DFT results

HSE06 gives CsK2As7 in R3, No. 146 a calculated energy band gap of 2.2 eV.
r²SCAN predicts that AgMnO2 in C2/m has a calculated energy band gap of 0.9 eV. Measurements on AgMnO2 (C2/m) find a band gap of 1.43 eV (powder, indirect optical transition).
r²SCAN gives Rb2NiH2 in I4/mmm, No. 139 a calculated energy band gap of 0.2 eV.
HSEsol gives AgBS2 in R3 a calculated energy band gap of 3.0 eV.